DFT results

rSCAN run on Al₂SbAs (P4̄m2, no. 115), at 4 gigapascals finished: mean atomic volume = 24.6 Å^3/atom
r²SCAN run on Al2TeS (Fmmm) finished: mean atomic volume = 25.7 Å^3/atom
PBEsol run on Pd₃As (I4̄, no. 82), -1% equibiaxial strain in (001) finished: mean atomic volume = 14.9 Å^3/atom
revPBE+D3(BJ) run on Na₂O (Pn3̄m, no. 224) finished: mean atomic volume = 21.0 Å^3/atom; vs measured: Na2O (Fm-3m): volume 14.25 Å³/atom (diffraction)